Experiment gives Cr2Se3 (R-3) an ordered moment of 2.6 μB (for Cr, 6.5 K, quoted from the magnetic structure study of Adachi et al.). DFT-r2SCAN predicts that rhombohedral Cr2Se3 (space group R-3, #148) has a largest site-resolved magnetic moment of 3.02 Bohr magnetons, a magnetisation μ0M of 0.68 T, a spin polarization ratio at the Fermi energy (absolute value) of 100 % and a magnetic energy difference ΔE = E_other − EFM (lowest-energy other order) of 17 meV per magnetic atom. r2SCAN+U gives CaMnO2 (space group R-3m) a largest site-resolved magnetic moment of 4.31 Bohr magnetons, a magnetisation μ0M of 0.00 T and a magnetic energy difference ΔE = E_other − EFM (lowest-energy other order) of -11 meV per magnetic atom. r2SCAN+U predicts that NiSc7Cl12 (space group R-3, #148) (remark: the magnetic order is undecided) has a largest site-resolved magnetic moment of 0.49 Bohr magnetons, a magnetisation μ0M of 0.03 T and a magnetic energy difference ΔE = E_other − EFM (lowest-energy other order) of 1 meV per magnetic atom. r2SCAN+U predicts that V3F8 (space group R-3, #148) has a largest site-resolved magnetic moment of 1.78 Bohr magnetons, a magnetisation μ0M of 0.62 T, a spin polarization ratio at the Fermi energy (absolute value) of 100 % and a magnetic energy difference ΔE = E_other − EFM (lowest-energy other order) of 11 meV per magnetic atom. r2SCAN+rVV10 predicts that MnFePt2 (space group P4/mmm, #123) has a largest site-resolved magnetic moment of 3.90 Bohr magnetons, a magnetisation μ0M of 0.00 T, a spin polarization ratio at the Fermi energy (absolute value) of 0.0 % and a magnetic energy difference ΔE = E_other − EFM (lowest-energy other order) of -90 meV per magnetic atom. r2SCAN+U predicts that AlV(BO3)2 (space group R-3, #148) (remark: the magnetic order is undecided) has a largest site-resolved magnetic moment of 1.60 Bohr magnetons, a magnetisation μ0M of 0.28 T and a magnetic energy difference ΔE = E_other − EFM (lowest-energy other order) of 0.0 meV per magnetic atom. DFT-r2SCAN predicts that YTiS3 (space group Cmcm, #63) has a largest site-resolved magnetic moment of 0.69 Bohr magnetons, a magnetisation μ0M of 0.00 T and a magnetic energy difference ΔE = E_other − EFM (lowest-energy other order) of -10 meV per magnetic atom. r2SCAN+rVV10 gives RbNi4O8 (space group C2/m, #12) (remark: the magnetic order is undecided) a largest site-resolved magnetic moment of 0.76 Bohr magnetons, a magnetisation μ0M of 0.06 T, a spin polarization ratio at the Fermi energy (absolute value) of 2 % and a magnetic energy difference ΔE = E_other − EFM (lowest-energy other order) of 3 meV per magnetic atom. DFT-r2SCAN gives SrCdOsO5 (space group C2/c, #15) a largest site-resolved magnetic moment of 0.77 Bohr magnetons, a magnetisation μ0M of 0.00 T and a magnetic energy difference ΔE = E_other − EFM (lowest-energy other order) of -52 meV per magnetic atom. DFT-r2SCAN gives Sr2Mn2BiAs3 (space group Pmmn, #59) a largest site-resolved magnetic moment of 3.98 Bohr magnetons, a magnetisation μ0M of 0.00 T and a magnetic energy difference ΔE = E_other − EFM (lowest-energy other order) of -410 meV per magnetic atom. In the lab, CoPt (CuAuI type, P4/mmm) shows an ordered moment of 1.6 μB (for Co, atomically ordered). In the lab, CoPt (tetragonal, P4/mmm) shows a saturation magnetisation of 1 T. DFT-PBE predicts that L11 CoPt (space group R-3m, #166) has a largest site-resolved magnetic moment of 1.94 Bohr magnetons, a magnetisation μ0M of 0.92 T, a spin polarization ratio at the Fermi energy (absolute value) of 63 % and a magnetic energy difference ΔE = E_other − EFM (lowest-energy other order) of 96 meV per magnetic atom. DFT-r2SCAN gives Tb7OsPt (space group Cc, #9) (remark: 4f moments left out) a largest site-resolved magnetic moment of 0.22 Bohr magnetons, a magnetisation μ0M of 0.05 T and a spin polarization ratio at the Fermi energy (absolute value) of 10 %. r2SCAN+rVV10 gives CoMnSe2 (space group R3m, #160) a largest site-resolved magnetic moment of 4.15 Bohr magnetons, a magnetisation μ0M of 0.00 T and a magnetic energy difference ΔE = E_other − EFM (lowest-energy other order) of -199 meV per magnetic atom. DFT-r2SCAN gives CaLaNiO4 (space group P4/mmm, #123) (remark: the magnetic order is undecided) a largest site-resolved magnetic moment of 1.18 Bohr magnetons, a magnetisation μ0M of 0.14 T, a spin polarization ratio at the Fermi energy (absolute value) of 90 % and a magnetic energy difference ΔE = E_other − EFM (lowest-energy other order) of 0.0 meV per magnetic atom. r2SCAN+U predicts that Co2CrTaO6 (space group R3, #146) has a largest site-resolved magnetic moment of 2.58 Bohr magnetons, a magnetisation μ0M of 0.33 T and a magnetic energy difference ΔE = E_other − EFM (lowest-energy other order) of -46 meV per magnetic atom. DFT-r2SCAN gives Co2BeB3 (space group P6/mmm) a largest site-resolved magnetic moment of 0.81 Bohr magnetons, a magnetisation μ0M of 0.39 T, a spin polarization ratio at the Fermi energy (absolute value) of 36 % and a magnetic energy difference ΔE = E_other − EFM (lowest-energy other order) of 20 meV per magnetic atom. r2SCAN+U gives Ca2CrVO6 (space group P21/c, #14) a largest site-resolved magnetic moment of 2.28 Bohr magnetons, a magnetisation μ0M of 0.00 T and a magnetic energy difference ΔE = E_other − EFM (lowest-energy other order) of -34 meV per magnetic atom. r2SCAN+rVV10 gives K2CrF6 (space group P63mc, #186) (remark: the magnetic order is undecided) a largest site-resolved magnetic moment of 1.60 Bohr magnetons, a magnetisation μ0M of 0.19 T and a magnetic energy difference ΔE = E_other − EFM (lowest-energy other order) of 0.0 meV per magnetic atom. In experiments on Ni2MnGa (14M martensite), the saturation magnetisation is 0.603 T (nominal composition). In experiments on Ni2MnGa (tetragonal martensite), the ordered moment is 2.83 μB (for Mn, extrapolated to 0 K by fit, polarised neutron scattering). DFT-r2SCAN predicts that Ni2MnGa (space group I4/mmm, #139) has a largest site-resolved magnetic moment of 3.62 Bohr magnetons, a magnetisation μ0M of 1.15 T, a spin polarization ratio at the Fermi energy (absolute value) of 2 % and a magnetic energy difference ΔE = E_other − EFM (lowest-energy other order) of 60 meV per magnetic atom. r2SCAN+U predicts that Mn3SbO8 (space group P-421m) has a largest site-resolved magnetic moment of 3.06 Bohr magnetons, a magnetisation μ0M of 0.95 T, a spin polarization ratio at the Fermi energy (absolute value) of 100 % and a magnetic energy difference ΔE = E_other − EFM (lowest-energy other order) of 17.2 meV per magnetic atom. r2SCAN+U gives RbCrF3 (space group C2/c, #15) a largest site-resolved magnetic moment of 3.11 Bohr magnetons and a magnetisation μ0M of 0.61 T. r2SCAN+U predicts that RbCrF4 (space group P4/mbm, #127) has a largest site-resolved magnetic moment of 2.37 Bohr magnetons, a magnetisation μ0M of 0.00 T and a magnetic energy difference ΔE = E_other − EFM (lowest-energy other order) of -9 meV per magnetic atom. In the lab, VPt3 (I4/mmm) shows a saturation moment per atom of 0.025 μB (4.2 K, high-field magnetization to 150 kOe). In the lab, VPt3 (phase not stated) shows an ordered moment of 1 μB (for V, 1.7 K, atomically ordered). DFT-r2SCAN predicts that D022 VPt3 has a largest site-resolved magnetic moment of 1.36 Bohr magnetons, a magnetisation μ0M of 0.00 T, a spin polarization ratio at the Fermi energy (absolute value) of 0.0 % and a magnetic energy difference ΔE = E_other − EFM (lowest-energy other order) of -21 meV per magnetic atom. r2SCAN+U predicts that KVWCl6 (space group P3, #143) has a largest site-resolved magnetic moment of 2.42 Bohr magnetons, a magnetisation μ0M of 0.00 T and a magnetic energy difference ΔE = E_other − EFM (lowest-energy other order) of -155 meV per magnetic atom.